Computed values

compound  symmetry  case  experiment  method  remark  result
WC-type tungsten mononitride  -  -  volume 10.23 Å³/atom (diffraction)  PBE  -  average volume per atom 10 Å³/atom
4H-Ag  P63/mmc  +1.5% uniaxial strain along [1-100]  unstrained Ag (P63/mmc): volume 18.04 Å³/atom (diffraction)  SCC-DFTB (tight binding)  -  average volume per atom 19 Å³/atom
Ba3W2O9  R-3c  -  -  PBEsol  -  CBM effective mass 2.59 m₀
tantalum diboride (TaB2)  P63/mmc  -  -  MACE-MPA-0 (machine-learned potential)  without LO-TO splitting  top zone-centre optical mode 805 cm^-1
niobia (Nb2O5)  Cm  -  Nb2O5 (phase not stated): band gap 3.4 eV (n-type)  HSE06@PBE  -  theoretical band gap 4.5 eV
WMoSe6  Amm2  -  -  PBEsol  -  formation energy from the elements 0.2 eV atom⁻¹
ZrWPBr  Pmm2  -  -  PET-OMAD-S (machine-learned potential)  -  formation energy from the elements -0.4 eV atom⁻¹
KLiTa2O6  R3  -1.2% biaxial strain in the (0001) plane  -  PBE  -  perpendicular strain ε⊥ along the (0001) normal 0.273 %